{"compound": "C7H6N4S", "space_group": "#2", "system": "at 0.5 GPa", "method": "r²SCAN+D3(BJ)", "remark": "without LO-TO splitting", "highest-frequency Γ mode without LO–TO splitting [cm^-1]": 3152}
{"compound": "Pt3In2", "space_group": "P63/mmc", "system": "-3% uniaxial strain along [1-100], other dimensions held", "method": "r2SCAN meta-GGA", "energy difference ΔE with respect to the unstrained lattice [meV per atom]": 16.01, "uniaxial stress σ (positive in tension) [GPa]": -9.612}
{"compound": "C20H16Br2", "space_group": "#2", "system": "at 3 GPa", "method": "rVV10", "effective mass of electrons [m_e]": 1.25}
{"compound": "Ba2 Nb5 O9", "space_group": "#123", "system": "+0.75% biaxial strain in the (100) plane", "method": "DFT (PBEsol)", "density of states N(E) averaged over approximately EF ± 0.4 eV [states/eV per atom]": 0.214, "energy difference ΔE with respect to the unstrained lattice [meV per atom]": 1.918, "mean in-plane stress σ∥ (positive = tensile) [GPa]": 3.125}
{"compound": "C4H7BrINS2", "space_group": "Cc", "method": "rVV10", "calculated E_gap [eV]": 2.18}
{"compound": "perovskite MgGeO3", "space_group": "#62", "observed": "MgGeO3 (Pbca): optical gap 5.68 eV (polycrystal, 295 K, diffuse reflectance)", "method": "evGW@r²SCAN", "calculated min. direct gap [eV]": 6.302, "median optical transition energy E_med [eV]": 14.11}
{"compound": "Hg2 S1 Se3 Zn2", "space_group": "#6", "method": "SevenNet-0 (machine-learned potential)", "enthalpy of formation [eV atom⁻¹]": -0.44}
{"compound": "GaTlBi2", "space_group": "Ama2", "method": "DFT (PBEsol)", "calculated E_gap [eV]": 0.00}
{"compound": "Ag2 F14 Zn1 Zr2", "space_group": "#12", "method": "r2SCAN meta-GGA", "enthalpy of formation [eV atom⁻¹]": -2.96}
{"compound": "Li2 Mn1 Se4 Si1", "space_group": "#121", "system": "+1.5% biaxial strain in the (001) plane", "method": "HSE06 hybrid DFT", "ε⊥ (normal to the (001) plane) [%]": -1.812}
{"compound": "Fe3 Sn1 Zn2", "space_group": "#164", "method": "DFT (PBEsol)", "theoretical density [g/cc]": 8.831, "average nearest-neighbor distance [Å]": 2.503, "lattice constant a [Å]": 4.182, "c-axis length [Å]": 5.178, "d_avg (Fe site to first-shell neighbours) [Å]": 2.713}
{"compound": "NaGaTe2", "space_group": "P-4m2", "system": "-0.5% biaxial strain in the (001) plane", "method": "HSE06 hybrid DFT", "calculated E_gap [eV]": 1.14}
{"compound": "Au2 F4 O2 Ru1", "space_group": "#12", "method": "SevenNet-0 (machine-learned potential)", "minimum optical phonon frequency ω_min at the Γ point (imaginary modes negative) [cm^-1]": -97.16}
{"compound": "Co3Pt2Al3", "space_group": "R-3m", "system": "on the lattice of Co3Pt2Ni3", "method": "HSE06 hybrid DFT", "density of states N(E) averaged over approximately EF ± 0.2 eV [states/eV per atom]": 0.355, "spin polarisation of the electronic states near the Fermi level [%]": -29.61, "maximum site-projected spin moment [Bohr magnetons]": 2.100}
{"compound": "Ba5 Cr2 O14 V3", "space_group": "#1", "method": "PBE+U", "lattice constant a [Å]": 5.831, "cell length b [Å]": 5.847, "c-axis length [Å]": 12.14}
{"compound": "Al5 Fe6 Ga1", "space_group": "#65", "system": "spins ferromagnetic", "method": "vdW-DF-C09", "magnetization M [μ_B/atom]": 0.34}